Q: What does DFT (PBEsol) give for YPt2InAs in P4/nmm, no. 129 (cell parameters taken from YPt2InSb)?
A: The mean nearest-neighbour distance is 2.760 Å and the mean As-site bond distance (CN = 4) is 2.553 Å.

Q: What does DFT (PBEsol) give for zirconium titanate in P2/c, no. 13 (+1% equibiaxial strain in (010)) (remark: doubtful)?
A: The directional harmonic mean hole mass ⟨1/mh*⟩⁻¹ is 1.696 mₑ.

In the lab, BiI (C2/m) shows an electron mass of 0.15 m_e (2.6e+18 carriers per cm³, in the basal plane, Shubnikov-de Haas cyclotron mass).
Task: estimate the revPBE+D3 result for β-bismuth monoiodide (+4.5% (001) biaxial strain, out-of-plane dimension fixed).
Answer: electron effective mass 0.23 mₑ

Q: What does DFT (PBE) give for AuInSe2 in P3m1, no. 156?
A: The electronic density of states near the Fermi level (within about 0.2 eV) is 0.191 states/eV per atom and the average band velocity magnitude at EF is 3.781 10⁵ m/s.

Q: What does DFT (PBE) give for a free-standing 2D crystal of HfTiS2Se2 (strained +6% along both in-plane axes) (remark: doubtful)?
A: The electron affinity χ is 5.51 eV.

Task: estimate the DFT (PBE) result for Ge3Si3N8 in P-6, no. 174 (+1.5% (0001) biaxial strain, out-of-plane dimension fixed).
Answer: calculated band gap 2.61 eV

Q: What does GW (G0W0@PBE) give for Al3BAs4 in P-43m, no. 215?
A: The calculated smallest valence-to-conduction band gap at the same k-point is 1.685 eV.

Q: What does PBE+U give for Mg4V6WO16 in I-43m?
A: The E_form is -2.47 eV/atom.

Task: estimate the hybrid DFT (HSE06) result for a free-standing 2D crystal of W2MoS6.
Answer: calculated smallest valence-to-conduction band gap at the same k-point 2.418 eV

Task: estimate the DFT (PBE) result for GeSnO4 in P21/c, no. 14.
Answer: mean Sn-site bond distance (CN = 6) 2.076 Å

Task: estimate the DFT (PBE) result for SnSi4 in Imma, no. 74.
Answer: calculated density 3.315 g cm⁻³, mean nearest-neighbour distance 2.433 Å, unit-cell edge length a 4.019 Å, lattice parameter b 4.021 Å, c 28.64 Å and mean Sn-site bond distance (CN = 4) 2.574 Å

Q: What does DFT (PBEsol) give for Zn3InGaO6 in R3m (+1.2% biaxial strain in the (0001) plane)?
A: The strain energy is 2.638 meV per atom and the mean biaxial stress (tension positive) is 2.980 GPa.

Task: estimate the WC result for Sn3Sb2 in Pn-3m, no. 224 (+2% (001) biaxial strain, out-of-plane dimension fixed) (remark: doubtful: the k-mesh, or the interpolation on it, may be too coarse).
Answer: electronic density of states near the Fermi level (within about 0.2 eV) 0.292 states/eV per atom

Task: estimate the DFT (PBEsol) result for Co3Pd in Imm2 (spins ferromagnetic) (remark: doubtful: it includes the strain energy of another functional's geometry).
Answer: E_form 0.09 eV/atom

Q: What does DFT (LDA) give for CdSiSe2 in P-6m2, no. 187?
A: The volume per atom is 24.8 Å^3/atom.

Q: What does PET-MAD-S 1.6 (machine-learned potential) give for NiWNb2Mo4 in P4/mmm, no. 123 (+1.5% (001) biaxial strain, out-of-plane dimension fixed)?
A: The strain energy is 8.760 meV per atom and the mean biaxial stress (tension positive) is 5.857 GPa.

Task: estimate the SevenNet-0 (machine-learned potential) result for Pt2Ni2SiGe3 in Pm, no. 6 (+3% equibiaxial strain in (010)).
Answer: volume per atom 15.0 Å^3/atom

Q: What does DFT (PBEsol) give for HgSTe4 in Pmmn, no. 59 (P = 6 GPa) (remark: doubtful)?
A: The electronic density of states near the Fermi level (within about 0.4 eV) is 0.440 states/eV per atom.

Q: What does SevenNet-l3i5 (machine-learned potential) give for CuZnO2 in P3m1, no. 156?
A: The E_form is -0.90 eV/atom.

Task: estimate the DFT (r2SCAN) result for CuGaSi in P4/nmm (-4.5% biaxial strain in the (001) plane, other dimensions held).
Answer: electronic density of states near the Fermi level (within about 0.2 eV) 0.216 states/eV per atom

Experimentally, Gd2O3 (Ia-3) has a band gap of 5.4 eV (at an unstated temperature).
Q: What does PBE0 give for hexagonal gadolinium oxide in P-3m1, no. 164 (remark: doubtful: the step to a band edge, which was taken from another method's bands, may not hold here)?
A: The calculated band gap is 6.33 eV.

As measured, MgO (Fm-3m) has a volume of 9.35 Å³/atom (300 K, diffraction).
Q: What does PBE+D3(BJ) give for B1 magnesium oxide?
A: The volume per atom is 9.3 Å^3/atom.

Measurements on PbSe (Fm-3m) at ambient pressure find a bulk modulus of 54.1 GPa.
Task: estimate the PET-OMat-S (machine-learned potential) result for lead selenide in Fm-3m, no. 225 (P = 4 GPa).
Answer: bulk modulus K 60 GPa

Task: estimate the DFT (PBE) result for TaSbO5 in Cmcm, no. 63.
Answer: E_form -1.99 eV/atom